1. InBi intermetallic [P4/nmm, #129]: DFT-PBEsol (remark: doubtful: it relaxed to a cell whose proportions differ from the given one's by over 8%) density of electronic states g(E) within roughly 0.2 eV on either side of the Fermi level 0.286 states/eV per atom, average electron speed at the Fermi level 6.658 10⁵ m/s
2. titanium gold carbide (Ti2Au2C) [R-3m, #166]: MACE-MPA-0 (machine-learned potential) E_f -0.59 eV per atom
3. potassium barium tantalum oxide (K2BaTa2O7) [I4/mmm, #139]: DFT (LDA) mean atomic volume 14.1 Å^3/atom
4. AlGaS2Se [Cmc21, #36], +1.6% equibiaxial strain in (010), other strain components zero: DD-r2SCANH calculated direct gap E_g,dir 3.732 eV
5. Zr2Mn6B [Fm-3m], spins up-up-down: DFT-PBEsol (remark: doubtful) net magnetic moment μ 0.46 Bohr magnetons per atom
6. titanium scandium oxide (TiScO3) [Pm-3m, #221]: DFT-PBEsol density of electronic states g(E) within roughly 0.2 eV on either side of the Fermi level 0.528 states/eV per atom
7. AlSiO3 [P-31m, #162], (0001) biaxial strain, ε = +0.5%: hybrid DFT (HSE06) calculated E_g 6.80 eV
8. Cs2SiF6 [Fm-3m, #225]: G0W0+BSE binding energy of the lowest Q = 0 exciton 1.655 eV, n_BSE(589 nm) 1.433 [experiment: refractive index = 1.39 (at 589.3 nm)]
9. In2Al4PSb5 [Cm, #8], (001) biaxial strain, ε = -2.4%: DFT-PBEsol mean atomic volume 28.4 Å^3/atom
10. C2H8MgN2O4Te2 [P21/c, #14], P = 8 GPa: HSE06+D3 calculated E_g 3.21 eV
11. Lu5Cu4Al intermetallic [P4/mmm, #123]: DFT (r2SCAN) mean atomic volume 19.6 Å^3/atom
12. Pb4MnSe2Te3 [I4mm, #107], (001) biaxial strain, ε = +1.2%: PBEsol+DMFT (remark: not the ground state) maximum PM-phase persistent d-shell moment 4.857 μ_B, maximum equal-time d-shell moment 4.872 μ_B
13. Nb3PtS6Se2 [P3m1]: r2SCAN+rVV10 E_f -1.00 eV per atom
14. Ti2NbNi3Cu3Al3 [Imm2], at 5 GPa: PET-MAD-S 1.6 (machine-learned potential) mean atomic volume 12.7 Å^3/atom
15. NiPdSn8 intermetallic [C222, #21]: hybrid DFT (HSE06) (remark: doubtful) density of electronic states g(E) within roughly 0.2 eV on either side of the Fermi level 0.276 states/eV per atom
16. TaTiW2Co8 intermetallic [P3m1, #156]: DFT (r2SCAN) mean atomic volume 11.9 Å^3/atom